DFT results

formula, symmetry, system, theory, remark, magnetic moment [μB per atom], experiment
platinum nickel oxide (PtNi₃O₆), R3, +3% biaxial strain in the (0001) plane, r²SCAN+rVV10, -, 0.00, -
calcium manganese germanide (CaMn₂Ge₂), Fmmm, -, DFT (LDA), -, 1.30, -
RbFeO₆Cl, P312, -, r²SCAN+rVV10, -, 0.22, -
intermetallic SrMnSn, P4/nmm, -, optB88-vdW, not the ground state, 1.26, -
intermetallic Mn₂FeAl₃, P4/mmm, +2.25% shear strain between [001] and [110], DFT-PBEsol, -, 0.69, -
ScSbNi₂O₆, R3, -, vdW-DF2, not the ground state, 0.40, -
MnCN₂, P-6m2, -, DFT-PBEsol, -, 0.00, -
intermetallic PdNi₂Al, P4/mmm, -, v2-sregTM, -, 0.19, -
intermetallic Ni₃Cu₂, R-3m, at 8 GPa, DFT (r2SCAN), -, 0.30, -
Ba₂CrTaSO₅, I4mm, -, hybrid DFT (HSE06), not the ground state, 0.30, -
cobalt gallium selenide (CoGa₂Se₄), I-42m, -, hybrid DFT (HSE06), -, 0.00, -
anti-ThCr2Si2-type Gd₂BiO₂, -, -1% biaxial strain in the (001) plane, hybrid DFT (HSE06), -, 2.80, -
intermetallic Rh₇Co, Fm-3m, -, DFT (r2SCAN), not the ground state, 0.50, -
manganese zirconium fluoride (MnZrF₆), Fm-3m, on the lattice of MnTiF6, AM05, -, 0.62, -
manganese cobalt germanide (MnCo₂Ge), Fm-3m, -3% biaxial strain in the (001) plane, DFT-PBEsol, -, 1.25, "unstrained MnCo2Ge (Fm-3m): saturation moment per atom = 1.27 μB (low temperature compared to Tc, SQUID magnetometry)"
BaCo2Sn2, I4/mmm, on the lattice of BaIr2Sn2, r²SCAN+rVV10, -, 0.60, -
intermetallic NiRh₅, P-6m2, -, DFT-PBEsol, doubtful, 0.14, -
Fe3Ge, Fm-3m, -1.2% uniaxial strain along [111], DFT (r2SCAN), -, 1.78, unstrained Fe3Ge (Fm-3m): saturation moment per atom = 1.323 μB (saturation magnetisation)
intermetallic Mn₂FeCoNi₈, Fmmm, -, DFT (r2SCAN), not the ground state, 1.43, -
monoclinic MnV₂O₆, -, -, DFT-PBEsol, -, 0.56, -
intermetallic AlCo₂Ni, P4/mmm, -, WC, -, 0.71, -
WIrTiAl, F-43m, -, MS2, -, 0.35, -
B2 CoSi, -, -1.5% biaxial strain in the (001) plane, hybrid DFT (HSE06), -, 0.47, -
La2Co4Ge3As, Amm2, on the lattice of La2Co4Sb3As, hybrid DFT (HSE06), doubtful: it relaxed to a cell whose proportions differ from the given one's by over 8%, 0.77, -